tetragonal AlAg7 in P4/mmm was studied in DFT-r2SCAN, where its volume equals 17.0 Å³ per atom.
orthorhombic IrMg4La in Pmma was studied in DFT-r2SCAN, where its volume equals 23.4 Å³ per atom.
Within r2SCAN+rVV10, Sc4As3Te in Cmmm is found to have a volume of 21.4 Å³ per atom.
Within DFT-r2SCAN, monoclinic Ti3ZrN in Cm is found to have a volume of 15.7 Å³ per atom.
Within DFT-r2SCAN, rhombohedral ZrY3O6 in R3 (without spin polarization) is found to have a volume of 14.4 Å³ per atom.
Within r2SCAN+rVV10, cubic GaPdCu2 in F-43m is found to have a volume of 12.9 Å³ per atom.
Within DFT-r2SCAN, monoclinic In8Ag8OTe15 in C2 is found to have a volume of 32.5 Å³ per atom.
Within DFT-PBEsol, orthorhombic CoTiSi in Pnma is found to have a volume of 12.6 Å³ per atom.
Within r2SCAN+U, triclinic Ni3ZnB4O10 in P1 is found to have a volume of 9.4 Å³ per atom.
Within DFT-r2SCAN, hexagonal Mn3N in P6_322 is found to have a volume of 11.8 Å³ per atom.
monoclinic Ag2GeS3 in Cc was studied in r2SCAN+rVV10, where its volume equals 21.0 Å³ per atom. In experiments on Ag2GeS3 (Cmc21), the volume is 22.06 Å³/atom (diffraction).
tetragonal ordered FeGa0.25Al0.75 in P4/mmm was studied in DFT-r2SCAN, where its volume equals 12.8 Å³ per atom.